| compound | space group | system | method | remark | result | measured |
|---|---|---|---|---|---|---|
| CsCl-type YAg | - | - | HSE | - | lattice parameter a 3.643 Å | a = 3.62 Å (CsCl type, 298 K) |
| Tl$_2$Hg$_3$Se$_4$ | C2/c, no. 15 | - | HSE | - | calculated energy band gap 2.04 eV | optical gap = 1.57 eV (at an unstated temperature) |
| Pb$_5$S$_2$I$_6$ | C2/m, no. 12 | - | BLYP | it relaxed far from the starting structure | lattice parameter a 16.534 Å; unit-cell edge length b 4.662 Å; cell parameter along the c axis 15.868 Å; angle between the a and c axes 100.44 degrees | a = 14.338, b = 4.437, c = 14.552 Å (single crystal, single-crystal X-ray diffraction, on the paper's own axes) |
| monoclinic CrCl$_3$ | - | - | GGA-PBEsol | - | mean atomic volume 23.6 A^3/atom | CrCl3 (P3212): volume = 22.60 Å³/atom (diffraction) |
| Mn$_3$O$_4$ | I4$_1$/amd, no. 141 | - | GGA-PBEsol | - | ΔE$_f$ -1.58 eV/atom | formation enthalpy = -1387.8 kJ/mol, or -2.0548 eV/atom (298 K) |
| gamma-InSe | R3m, no. 160 | - | optB88-vdW | - | calculated minimum vertical gap between the valence and conduction bands 0.11 eV | smallest direct gap = 1.35 eV (rhombohedral) |
| Na$_2$SiO$_3$ | Cmc2$_1$, no. 36 | - | HSE | - | calculated energy band gap 5.69 eV | - |
| monoclinic LaPO$_4$ | - | - | r²SCAN0 | - | lattice parameter a 6.485 Å; unit-cell edge length b 7.067 Å; cell parameter along the c axis 8.261 Å; angle between the a and c axes 126.42 degrees | a = 6.839, b = 7.075, c = 6.508 Å (monazite, P21/n setting, powder XRD, on the paper's own axes) |
| pyrochlore La2Hf2O7 | Fd-3m | - | LAK | - | lattice parameter a 10.857 Å | a = 10.77 Å (pyrochlore) |
| Na$_2$SO$_3$ | P$\bar{3}$, no. 147 | - | PBE+D3 | - | mean atomic volume 13.1 A^3/atom | volume = 13.10 Å³/atom (diffraction) |
| V$_2$GeC MAX phase | - | - | r²SCAN+D4 | - | mean atomic volume 11.6 A^3/atom | - |
| Ruddlesden-Popper Ba$_3$Zr$_2$S$_7$ | P4$_2$/mnm, no. 136 | structure from r2SCAN with the rVV10 vdW correction | HSE06 with spin-orbit coupling | - | calculated energy band gap 1.57 eV | band gap = 1.28 eV (single crystal, 295 K, photoluminescence peak) |
| CrOCl | Pmmn, no. 59 | - | r²SCANh | - | compression modulus 37 GPa | bulk modulus = 29 GPa (orthorhombic FeOCl-type layered ambient phase, single crystal, single-crystal x-ray diffraction in diamond anvil cell) |
| beta-Ga2O3 | C2/m | - | GGA-PBE | - | lattice parameter a 12.455 Å; unit-cell edge length b 3.083 Å; cell parameter along the c axis 5.877 Å; angle between the a and c axes 103.70 degrees | a = 4.982, c = 13.433 Å (298 K, on the paper's own axes) |
| Na$_2$MnGe$_2$Se$_6$ | I4/mcm, no. 140 | - | optB88-vdW | - | lattice parameter a 7.796 Å; cell parameter along the c axis 19.067 Å | a = 7.772, c = 19.077 Å (153 K, diffraction) |
| NiAs-type PtSn | P63/mmc | - | r²SCAN+rVV10 | - | mean atomic volume 20.1 A^3/atom | volume = 19.81 Å³/atom (diffraction) |
| chalcopyrite ZnSnP$_2$ | I$\bar{4}$2d, no. 122 | - | r²SCANh | - | total (electronic + ionic) dielectric constant 12.0 | static permittivity = 10 (chalcopyrite, 300 K) |
| Tb3Fe5O12 | Ia-3d | - | PBE0 | 4f levels left out | calculated energy band gap 3.92 eV | - |
| La2ZrS5 | Pnma | - | HSEsol | - | ΔE$_f$ -2.28 eV/atom | - |
| Na$_2$In$_2$GeS$_6$ | Cc, no. 9 | - | r²SCAN+D3 | - | lattice parameter a 12.158 Å; unit-cell edge length b 7.755 Å; cell parameter along the c axis 12.290 Å; angle between the a and c axes 109.09 degrees | a = 12.165, b = 7.821, c = 12.236 Å (single crystal, 293 K, single-crystal X-ray diffraction, on the paper's own axes) |
| pyrite FeS$_2$ | - | - | LDA | - | net magnetization 0.00 μB per atom | - |
| half-Heusler MnNiSb | F$\bar{4}$3m, no. 216 | - | r²SCAN+rVV10 | - | speed of sound for longitudinal waves 5.00 km s⁻¹; transverse sound velocity v$_t$ 2.73 km s⁻¹; Debye temperature 354 K | Debye temperature = 312 K (bulk value, inelastic neutron scattering) |
| Na$_3$MoO$_4$Cl | P4/nmm, no. 129 | - | vdW-DF-cx | - | mean atomic volume 16.9 A^3/atom | volume = 16.66 Å³/atom (296 K, diffraction) |
| rutile-type IrO$_2$ | - | - | r²SCAN+D3 | - | ΔE$_f$ -0.95 eV/atom | formation enthalpy = -249.4 kJ/mol |